DFT results

Calculations on manganese telluride (space group P6₃/mmc) with GGA-PBEsol (remark: doubtful) yield a density of states within about 0.2 eV of the Fermi energy of 0.346 states/eV per atom.

With rev-vdW-DF2, we obtain for Mg3GeO4 (space group Cm) (-1.5% biaxial strain in the (010) plane) an energy relative to the unstrained structure of 3.164 meV per atom and a ⟨σ∥⟩ (tension positive) of -2.990 GPa.

Calculations on Pb₃C₂Ge (space group Cmc2₁) (at p = 4 GPa) with TPSS yield a density of states within about 0.4 eV of the Fermi energy of 0.335 states/eV per atom.

Calculations on paraelectric lithium niobate with r²SCAN yield a calculated band gap of 3.02 eV. Measurements on LiNbO3 (R3c) find a band gap of 4.0 eV (approximate).

With PET-MAD-S 1.6 (machine-learned potential), we obtain for ordered IrAuGa₁.₅Al₁.₅ (space group Pm) (under uniaxial strain of -0.8% in the [001] direction) an energy relative to the unstrained structure of 0.567 meV per atom and a uniaxial normal stress (compression negative) of -1.363 GPa.

Calculations on CdI2-type magnesium bromide with r2SCAN+D3(BJ) yield a ΔEf of -1.91 eV/atom. Measurements on MgBr2 (P-3m1) find a formation enthalpy of -517 kJ/mol (trigonal).

Calculations on an atomically thin sheet of mercuric iodide with HSE yield a calculated minimum direct band gap of 2.421 eV.

Calculations on ordered Ga₀.₅Al₀.₅As (space group P-4m2) with AM05 yield a GH of 42.09 GPa and a VRH Young's modulus of 105.1 GPa.

Calculations on ZrHf₅N₆ (space group P4/mmm) with GGA-PBEsol yield a ΔEf of -1.98 eV/atom.

With r²SCAN, we obtain for AlNi₂W (space group Fm-3m) (same cell size and shape as TiNi₂Al) a density of states within about 0.2 eV of the Fermi energy of 0.581 states/eV per atom, an avg. Fermi velocity vF of 4.292 10⁵ m/s and a largest atomic spin magnetic moment of 0.000 Bohr magnetons.

With GGA-PBEsol, we obtain for an atomically thin sheet of ordered MoS₁.₅Se₀.₅ (uniaxially strained by +1.5% along a shortest lattice vector) an energy relative to the unstrained structure of 2.303 meV per atom and a uniaxial stress as force per unit width (positive for tension) of 1.800 N/m.

Calculations on Cu₂NiPt (space group R-3m) with MACE-MPA-0 (machine-learned potential) yield a C44 of 53.61 GPa, a Voigt-Reuss-Hill Poisson ratio ν_VRH of 0.329, a polycrystalline longitudinal sound velocity of 4.574 km/s, a transverse acoustic velocity vT in polycrystalline form of 2.309 km/s and a Debye temperature derived from elastic moduli of 328.7 K.

With WC, we obtain for PtZnF₆ (space group R-3) (under uniaxial strain of +1% in the [11-20] direction) a volume of 12.3 Å³/atom. In the lab, unstrained PtZnF6 (R-3) shows a volume of 12.37 Å³/atom (diffraction).

Calculations on rock-salt scandium phosphide with GGA-PBEsol yield a density of 3.483 g/cm³, an average nearest-neighbor distance ⟨dNN⟩ of 2.626 angstrom, a length of lattice vector a of 5.251 angstrom and a mean bond length between the P site and its 6 nearest neighbours of 2.626 angstrom. Experiment gives it a density of 3.28 g/cm³ (X-ray) and a = 5.312 Å (X-ray diffraction).

Calculations on cubic Laves phase W₂Zr ((001) biaxial strain, ε∥ = -3.6%, ε⊥ = 0) with MACE-MPA-0 (machine-learned potential) yield an energy relative to the unstrained structure of 86.50 meV per atom and a ⟨σ∥⟩ (tension positive) of -22.86 GPa.

With AM05, we obtain for KLiSnN2 (space group P-4m2) (+1% biaxial strain in the (100) plane) an average electron effective mass of 0.21 m_e.

With GGA-PBE, we obtain for AlGa₂As₃ (space group Imm2) (under uniaxial strain of +1.6% in the [010] direction) a longest Ga bond length in the first coordination shell of 2.506 angstrom and a mean strain normal to the load axis of -0.363 %.

Calculations on rock-salt germanium telluride with GGA-PBE yield a volume of 27.1 Å³/atom. Measurements on it find a volume of 27.16 Å³/atom (diffraction).

Calculations on MgCr4Se8 (space group R3m) (on the lattice of MgCr4S8) with r²SCAN yield a net magnetic moment μ of 0.79 μ_B/atom.

With GGA-PBEsol, we obtain for Bi₂Ca₄O (space group I4/mmm) (under uniaxial strain of -3% in the [001] direction) a lowest optical-branch frequency at the BZ center (negative for an imaginary mode) of 61.57 cm⁻¹.

Calculations on PrKH₂ (space group P-3m1) (at p = 1.5 GPa) with r²SCAN (remark: doubtful) yield a volume of 18.2 Å³/atom.

With GGA-PBE, we obtain for zeta-Fe2N-type ditungsten carbide (-2.4% (001) biaxial strain) a longest C bond length in the first coordination shell of 2.126 angstrom and a lattice strain Δd/d0 of the (001) planes of 2.125 %.

Calculations on stishovite (silica) (space group P4₂/mnm) (uniaxial [100] strain of +3%, laterally clamped) with GW (G₀W₀@PBE) yield a calculated minimum direct band gap of 7.460 eV. As measured, unstrained SiO2 (P42/mnm) has an optical gap of 8.75 eV (single crystal, 290 K, optical absorption threshold).

Calculations on MoTaS₄ (space group P-6m2) with rev-vdW-DF2 yield a compression modulus of 62 GPa.

Calculations on cubic NbSrO₃ (+1% (001) biaxial strain) with WC yield a density of states within about 0.2 eV of the Fermi energy of 0.242 states/eV per atom, an energy relative to the unstrained structure of 3.044 meV per atom and a ⟨σ∥⟩ (tension positive) of 3.747 GPa.

Calculations on a sheet of In8Te2Se5S with HSE06@PBE yield a calculated minimum direct band gap of 2.240 eV.

Calculations on TiNiNa₂O₄ (space group P2/m) with CHGNet 0.3.0 (machine-learned potential) yield a volume of 10.8 Å³/atom.

With GGA-PBE, we obtain for ordered Ga₀.₅Al₀.₅As₀.₅Sb₀.₅ (space group P3m1) (remark: without LO-TO splitting) a highest optical phonon frequency at Γ of 310 cm⁻¹.

With LDA, we obtain for Zr2S3Te (space group P3m1) (on the lattice of Mo2S3Te) a density of states within about 0.2 eV of the Fermi energy of 0.811 states/eV per atom.

With PET-OMAD-S (machine-learned potential), we obtain for Nb₂S₅ (space group I4/mmm) (at p = 6 GPa) a volume of 25.1 Å³/atom.

Calculations on ordered Cs₀.₈K₀.₂F (space group C2/m) with GGA-PBEsol (remark: without LO-TO splitting) yield a highest optical phonon frequency at Γ of 238 cm⁻¹.

With GGA-PBEsol, we obtain for ordered Ga₀.₅Al₀.₅P₀.₇₅As₀.₂₅ (space group Amm2) a length of lattice vector a of 3.898 angstrom, a unit-cell parameter b of 7.793 angstrom, a cell length c of 11.01 angstrom, a density of 3.588 g/cm³ and an average nearest-neighbor distance ⟨dNN⟩ of 2.373 angstrom.